formula, symmetry, experimental value, theory, K_HSE06 [GPa], shear modulus (HSE06) [GPa], Young's modulus E from the HSE06 hybrid functional [GPa]
defect chalcopyrite HgIn2Te4, -, "HgIn2Te4 (defect stannite, I-42m): bulk modulus 29.9 GPa (single crystal, 77 K, ultrasonic)", DFT-HSE06, 24, 14, 35
K2Te5, C2/m, -, DFT-HSE06, 15, 7, 18
Rb2HgGeTe4, I-42m, -, DFT-HSE06, 16, 7, 19
2H-LiTaS2, P6_3/mmc, -, DFT-HSE06, 93, 66, 161
CoO(OH) (cobalt oxyhydroxide), Pmn2_1, -, DFT-HSE06, 231, 161, 393
PbZnF6, R-3, -, DFT-HSE06, 18, 21, 45
SrMgF4 (strontium magnesium fluoride), Cmc2_1, -, DFT-HSE06, 70, 33, 85
Ba2AuSb, Fm-3m, -, DFT-HSE06, 33, 19, 48
PbSb2O6-type strontium metaantimonate, -, -, DFT-HSE06, 102, 51, 130
CdAs2O6, P-31m, -, DFT-HSE06, 151, 69, 179
tetragonal cesium azide, -, "bulk modulus 18 GPa (powder, 295 K, synchrotron XRD in a diamond anvil cell)", DFT-HSE06, 15, 7, 18
ZnGaAsTe, R3m, -, DFT-HSE06, 58, 34, 85
Be2As2O7, Pm, -, DFT-HSE06, 135, 67, 172
Be6B2O9, P1, -, DFT-HSE06, 221, 165, 396
perovskite mercury titanate, R-3c, -, DFT-HSE06, 212, 92, 242
CuGaGeS4, I-4, -, DFT-HSE06, 46, 29, 72